MACE-MPA-0 (machine-learned potential) predicts that S3 Si1 Zn1 [R3c] has a K_0 of 57 GPa.

SCAN predicts that In7P5As2 [C2] (C2 order with 43% unlike pairs) (remark: doubtful: it includes the strain energy of another functional's geometry) has a ΔE relative to the C2 ordered structure (48% unlike pairs) of -0.549 meV per atom.

PBE gives Co1 Mo1 Rh1 W1 [Pmmm] (pressure: 7.5 GPa) a volume of 13.6 Å^3/atom.

PBE gives Al1 N3 Ti2 [P63mc] (remark: without LO-TO splitting) a highest phonon wavenumber at q = 0 (without LO–TO splitting) of 693 1/cm.

optB88-vdW predicts that tantalum pentoxide (Ta2O5) [C2/m] ((001) biaxial strain, ε = -1%) has a volume of 13.2 Å^3/atom. Measurements on unstrained Ta2O5 (Pmmm) find a volume of 12.73 Å³/atom (diffraction).

PBEsol predicts that Ba1 Ca1 O6 Ti2 [Imm2] has a volume of 12.2 Å^3/atom.

PET-OMat-S (machine-learned potential) predicts that a sheet of SnSc2Te4 (remark: without LO-TO splitting) has a highest phonon wavenumber at q = 0 (without LO–TO splitting) of 238 1/cm.

PBE+D3(BJ) gives hexagonal close-packed zinc (uniaxially strained by -2% along [0001]) a D(E) averaged from about 0.2 eV below to about 0.2 eV above E_F of 0.187 states/eV per atom, an average v_F of 14.23 10⁵ m/s and a uniaxial stress (tension positive) of -2.150 GPa.

r2SCAN predicts that rubidium tetrachloroplatinate (Rb2PtCl4) [P4/mmm] has a calculated E_g of 2.23 eV.

r2SCAN gives Ga3PAs2 [P3m1] a calculated minimum direct energy gap of 1.277 eV.

PBEsol predicts that TaNb3As2Bi2 [Pmm2] (+1.5% uniaxial strain along [001]) has a largest Nb–ligand distance in the first coordination shell of 2.862 angstrom and an average transverse strain of -0.442 %.

PBE gives Cd2 Mg2 Se3 Te1 [P3m1] a harmonic mean of the directional hole effective masses of 0.419 mₑ, a VRH shear modulus G of 14.26 GPa, an E_VRH of 38.38 GPa, a stiffness matrix element C11 of 61.43 GPa and a stiffness matrix element C12 of 33.76 GPa.

r2SCAN gives C1 N3 Zr4 [Cmmm] a volume of 12.3 Å^3/atom.

TPSS gives Cl1 Ge1 Sb1 Sn1 [Amm2] (remark: doubtful: it includes the strain energy of another functional's geometry) an E_form of -0.15 eV/atom.

PBEsol predicts that cubic BaZrO3 [Pm-3m] (started as P4mm) has a ΔE relative to Pm-3m of 0.00 meV per atom.

MACE-MPA-0 (machine-learned potential) gives C1 Cr1 Hf1 N1 [P4/mmm] a stiffness matrix element C44 of 123.1 GPa.

LDA gives Ca1 H1 Mg1 N1 [I41md] an E_form of -0.78 eV/atom.

PET-OMAD-S (machine-learned potential) predicts that Mo1 N3 Ta1 W1 [P-6m2] has a VRH shear modulus G of 146.5 GPa, an E_VRH of 383.9 GPa, a stiffness matrix element C11 of 534.2 GPa, a stiffness matrix element C12 of 202.7 GPa, a stiffness matrix element C13 of 237.0 GPa and a stiffness matrix element C33 of 620.6 GPa.

PBE predicts that copper(I) chloride (CuCl) [I41/amd] (uniaxially strained by +0.8% along [100]) has an E_strained − E_unstrained of 0.066 meV per atom and a uniaxial stress (tension positive) of 0.114 GPa.

r2SCAN predicts that HfGeO4 [R-3m] has a harmonic mean of the directional hole effective masses of 0.959 mₑ.

revPBE gives Mo1 O5 Zr1 [Pm] (remark: doubtful: the k-points may have missed a band edge, or a crossing of bands) an average electron effective mass of 0.86 mₑ.

PBE predicts that an isolated sheet of Se1 Te1 W1 (uniaxially strained by -0.5% along a shortest lattice vector) has a calculated minimum direct energy gap of 1.417 eV.

r2SCAN predicts that Ge4 Si1 Ti3 [P-43m] (remark: doubtful: it includes the strain energy of another functional's geometry) has an E_form of 0.39 eV/atom.

PBE gives Al2 C1 Cd1 Ge1 [P3m1] a calculated density of 4.437 g/cc and a lattice parameter a of 3.312 angstrom.